First-principles data

| Crystal | Symmetry | Case | Method | Remark | Result | experiment |
|---|---|---|---|---|---|---|
| fluorite-type AuIn2 | - | vanadium at the gold position, 1 of 8 replaced | PBEsol | - | substitution energy 2.19 eV | - |
| orthorhombic Ba2CuZn3Sn4 | C222, No. 21 | Ge_Sn (site 1 of 3), 1 of 12 replaced | HSE12s | - | density of states within about 0.4 eV of the Fermi level 0.289 states/eV per atom | - |
| orthorhombic LuScS2Br2 | Pmm2, No. 25 | two-dimensional structure, 1-layer | HISS | - | calculated band gap 3.88 eV | - |
| tetragonal TaWCr2 | P4/mmm, No. 123 | neutral V_Ta, 32-atom simulation cell, with respect to the elemental phases | r²SCAN+rVV10 | - | formation energy 5.34 eV | - |
| monoclinic zinc diarsenide | - | - | r2SCAN | - | lattice constant a 9.259 Å; lattice constant b 7.698 Å; lattice constant c 8.023 Å; β of the conventional cell 102.5 ° | a = 9.287, b = 7.691, c = 8.01 Å (X-ray diffraction, on the paper's own axes) |
| monoclinic barium molybdate(VI) (BaMoO4) | P2_1/m, No. 11 | - | PBEsol | doubtful | electron effective mass 3.27 electron masses | - |
| monoclinic La3Co2Ga3 | C2/m, No. 12 | - | MACE-MPA-0 (machine-learned potential) | without LO-TO splitting | highest zone-center phonon 228 cm⁻¹ | - |
| rhombohedral dicalcium nitride hydride (Ca2NH) | R-3m, No. 166 | (11-20) surface, 14.1 Å thick film | HSE06 | - | calculated band gap 2.00 eV | - |
| orthorhombic Ca2MgNi2 | Immm, No. 71 | (100) surface, 6.2 Å thick film | r2SCAN | doubtful | density of states within about 0.2 eV of the Fermi level 0.519 states/eV per atom | - |
| hexagonal Sr2Pt3Zn6 | P-62m, No. 189 | (10-10) surface, 6.7 Å thick film | PBEsol | doubtful | density of states within about 0.2 eV of the Fermi level 0.432 states/eV per atom | - |
| trigonal Sr2AuIn6 | P-3, No. 147 | neutral V_In, 27-atom supercell | WC | - | density of states within about 0.4 eV of the Fermi level 0.480 states/eV per atom | - |
| tetragonal K4Ca4AsP3 | I4mm, No. 107 | - | HSE06 | - | density 2.095 g/cm³; mean distance to the nearest neighbour 3.010 Å; lattice constant a 7.135 Å; lattice constant c 15.09 Å; mean distance from As to its 5 nearest neighbours 3.011 Å; mean distance from P to its 5 nearest neighbours 2.957 Å | - |
| rhombohedral MgCu5 | R32, No. 155 | (10-10) surface, 6.5 Å thick film | MACE-MPA-0 (machine-learned potential) | - | surface energy 1.25 J/m² | - |
| tetragonal BaPd2InAl | P4/nmm, No. 129 | (100) surface, 9.1 Å thick film | HSE06 | doubtful: it includes the strain energy of another functional's geometry | surface energy 0.76 J/m² | - |
| monoclinic In2B2As3Sb | Cm, No. 8 | - | N12 | - | density of states within about 0.4 eV of the Fermi level 0.170 states/eV per atom | - |
| monoclinic VMo2 | P2_1/m, No. 11 | (001) surface, 14.9 Å thick film | PBEsol | - | density of states within about 0.2 eV of the Fermi level 0.689 states/eV per atom | - |
| monoclinic germanium disulphide (GeS2) | Pc, No. 7 | - | HSE06 | - | calculated widest gap near the Fermi level 3.639 eV; calculated gap between filled and empty levels 3.639 eV | GeS2 (amorphous): optical gap 3.15 eV |
| rhombohedral Hf2InN | R3m, No. 160 | - | r²SCAN+SOC | doubtful: it includes the strain energy of another functional's geometry | formation energy -1.12 eV per atom | - |
| silicon diphosphide (SiP2) | - | S_P (site 2 of 4) in a sheet, 1 of 32 replaced | LDA | doubtful | work function 4.33 eV | - |
| rhombohedral SnAsTe3 | R3m, No. 160 | two-dimensional structure, 3L | vdW-DF2 | - | work function 5.20 eV | - |
| orthorhombic NiCu3O6 | Cmmm, No. 65 | H_O (4-fold site), 1 of 18 replaced | PBEsol | doubtful | substitution energy 1.27 eV | - |
| SnGeSe2 | Cm | neutral Se vacancy (site 3 of 8), 48-atom cell | r2SCAN | - | calculated gap between filled and empty levels 0.000 eV | - |
| orthorhombic Ti3MoRh | Cmcm, No. 63 | (001) surface, 8.8 Å thick film | HSE06 | - | work function 4.46 eV | - |
| BaMgAg | I4/mmm | (100) surface, 9.4 Å film | r2SCAN | - | surface energy 0.53 J/m² | - |
| hexagonal Hf2Mn3Ge | P6_3/mmc, No. 194 | (10-10) surface, 12.8 Å thick film | PBEsol | - | density of states within about 0.2 eV of the Fermi level 1.056 states/eV per atom; spin polarisation near the Fermi level 24.24 %; largest spin moment on one atom 3.172 μB | - |
| Sr3GeO | Pnma | (100) surface, 10.6 Å film | r²SCAN+D3(BJ)-ATM | - | ionization energy 1.88 eV | - |
| La3Pt2Cu4 | - | (001) thin film, t_film ≈ 8 Å, surface ∥ parent {10-11}_hex, Ni replacing the outermost Cu | vdW-DF | - | calculated band gap 0.00 eV | - |
| Al5NP3As | Imm2 | (100) surface, 5.6 Å film | PBEsol | - | surface energy 1.02 J/m² | - |
| tetragonal Zr2Ni2GeSb | I-42d, No. 122 | (110) surface, 8.4 Å thick film | r2SCAN | - | mean distance to the nearest neighbour 2.498 Å; distance between the film's outermost nuclei 6.877 Å; shortest distance between two atoms 2.417 Å | - |
| orthorhombic Fr5Br4I | Immm, No. 71 | (100) surface, 7.9 Å thick film | HSE06 | - | mean distance to the nearest neighbour 3.678 Å; distance between the film's outermost nuclei 5.612 Å; shortest distance between two atoms 3.631 Å | - |
| CaScAu4 | P4/mmm | (101) surface, 13.3 Å film | WC | - | work function 4.06 eV | - |
| monoclinic Zr3Nb2N5 | C2/m, No. 12 | neutral Nb_Zr (site 1 of 2), 30-atom supercell | PBEsol | - | density of states within about 0.4 eV of the Fermi level 0.351 states/eV per atom | - |